[GFN1-xTB (tight binding)] ordered Ge0.125Si0.875 (No. 146), As atom occupying a Ge lattice site, 1/4 substitution: N(E) within ~0.4 eV of E_F = 0.224 states/eV per atom
[r2SCAN] IrRu5 (No. 155), Co atom occupying an Ir lattice site, 1/4 substitution: N(E) within ~0.4 eV of E_F = 0.845 states/eV per atom
[r2SCAN] PdNiGeSi (No. 6): N(E) within ~0.4 eV of E_F = 0.278 states/eV per atom
[r2SCAN] ordered Hf0.4Zr0.4Ti0.2N (No. 12), neutral Hf monovacancy, 30-site supercell: N(E) within ~0.4 eV of E_F = 0.249 states/eV per atom
[PBEsol] GeSb2Te4 (R-3m): N(E) within ~0.4 eV of E_F = 0.462 states/eV per atom
[WC] CoLiAs (No. 129), Ga atom occupying a Li lattice site, 25% Ga doping: N(E) within ~0.4 eV of E_F = 0.630 states/eV per atom, DOS spin polarization near E_F = 12.82 %, net spin magnetic moment per cell = 1.405 μ_B, maximum spin magnetic moment on a single atom = 0.329 μ_B
[LDA] Mo3TiSe3Te5 (No. 156), Bi atom occupying a Se lattice site (site 3 of 3), 1/9 substitution: N(E) within ~0.4 eV of E_F = 0.342 states/eV per atom
[PBEsol] MAX-phase AlTi2N, neutral Al interstitial, 32-site supercell: N(E) within ~0.4 eV of E_F = 0.437 states/eV per atom
[PBE] IrTiO4 (No. 119), neutral Ir-on-Ti antisite defect, 30-site supercell: N(E) within ~0.4 eV of E_F = 0.480 states/eV per atom
[PBE+D3(BJ)] ordered PtSe1.25Te0.75 (No. 156), Cl atom occupying a Te lattice site (site 1 of 3), 1/9 substitution: N(E) within ~0.4 eV of E_F = 0.346 states/eV per atom
[WC] MoNbCN (No. 156): N(E) within ~0.4 eV of E_F = 0.360 states/eV per atom
[r2SCAN] Al2NAs (No. 156): N(E) within ~0.4 eV of E_F = 0.072 states/eV per atom
[PBE] InAgOSe (No. 24), Hg atom occupying an In lattice site, 12.5% Hg doping: N(E) within ~0.4 eV of E_F = 0.202 states/eV per atom
[PBE] CSi9 (No. 119), P atom occupying a Si lattice site (site 1 of 5), 1/45 substitution: N(E) within ~0.4 eV of E_F = 0.100 states/eV per atom
[PBE] ReBaO3 (No. 221), Bi atom occupying a Re lattice site, 14.3% Bi doping: N(E) within ~0.4 eV of E_F = 0.479 states/eV per atom
[PBEsol] ordered Ta0.25Nb0.75 (No. 225): N(E) within ~0.4 eV of E_F = 1.345 states/eV per atom, VRH shear modulus G = 44.38 GPa, aggregate Young's modulus Y (VRH) = 123.4 GPa, maximum zone-centre vibrational frequency of the computational cell = 211.4 cm-1, ΔE_mix vs. Im-3m Ta and Im-3m Nb = -1.791 meV per atom, Voigt-Reuss-Hill Poisson ratio ν_VRH = 0.391
[r2SCAN] Ta2WMoN4 (P-6m2), Pb substituting for W, 1 in 4: N(E) within ~0.4 eV of E_F = 0.378 states/eV per atom
[PBEsol] KNi2Se2 (I4/mmm), neutral Ni vacancy, 25-atom cell: N(E) within ~0.4 eV of E_F = 1.048 states/eV per atom
[r2SCAN] ordered W0.5Mo0.5GeSi (No. 38), neutral Ge monovacancy (next to 2 Ge, 2 Mo, 3 Si and 3 W), 36-site supercell: N(E) within ~0.4 eV of E_F = 0.305 states/eV per atom
[PBEsol] ordered Sn0.25Ge0.75 (No. 160), neutral Ge monovacancy (next to 3 Ge and 1 Sn), 28-site supercell: N(E) within ~0.4 eV of E_F = 0.250 states/eV per atom
[r2SCAN] SnO, F atom occupying an O lattice site in a sheet, 25% F doping: N(E) within ~0.4 eV of E_F = 0.372 states/eV per atom
[PBE] Ni2LaP2 (No. 139): N(E) within ~0.4 eV of E_F = 0.470 states/eV per atom
[r2SCAN] PdIr2 (No. 139), In atom occupying a Pd lattice site, biaxial ε_∥ = -0.8% on (001), 20% In: N(E) within ~0.4 eV of E_F = 1.026 states/eV per atom
[rev-vdW-DF2] Pt2Sr (No. 227), Ta atom occupying a Sr lattice site, 1/8 substitution: N(E) within ~0.4 eV of E_F = 0.588 states/eV per atom
[PBEsol] RuWO4 (No. 65), N atom occupying an O lattice site (next to 2 Ru and 1 W), 25% N-doped, -2% (010) epitaxial strain ({110} in tetragonal indexing) (remark: doubtful: the average over energy may be far from the value at the Fermi level itself, and can even change the other way): N(E) within ~0.4 eV of E_F = 0.462 states/eV per atom
[PBE+D3(BJ)] 1T-PtSe2 (P-3m1), Te substituting for Se, 1 in 18: N(E) within ~0.4 eV of E_F = 0.273 states/eV per atom
[PBEsol] ordered Zr0.5Hf0.5N (No. 123), neutral Hf-on-Zr antisite defect, 32-site supercell: N(E) within ~0.4 eV of E_F = 0.298 states/eV per atom
[PBEsol] CuMnO2 (C2/m) (remark: not the ground state): N(E) within ~0.4 eV of E_F = 0.198 states/eV per atom, DOS spin polarization near E_F = 34.36 %, maximum spin magnetic moment on a single atom = 3.175 μ_B [measured: ordered moment = 3.03 μB (for Mn, 4 K, neutron powder diffraction)]
[PBEsol] NiFeB2 (No. 38), Cu atom occupying a Ni lattice site, 1/6 substitution: N(E) within ~0.4 eV of E_F = 0.432 states/eV per atom, DOS spin polarization near E_F = -10.63 %, net spin magnetic moment per cell = 7.508 μ_B, maximum spin magnetic moment on a single atom = 1.301 μ_B
[rSCAN] Ni (Fm-3m): N(E) within ~0.4 eV of E_F = 1.216 states/eV per atom, DOS spin polarization near E_F = -77.09 %, maximum spin magnetic moment on a single atom = 0.710 μ_B [measured: ordered moment = 0.6 μB (fcc, for Ni, 0 K, neutron diffraction)]
[PBE] Mg2Sc (No. 141): N(E) within ~0.4 eV of E_F = 0.864 states/eV per atom
[PBE] W3Hf3C5 (No. 8): N(E) within ~0.4 eV of E_F = 0.354 states/eV per atom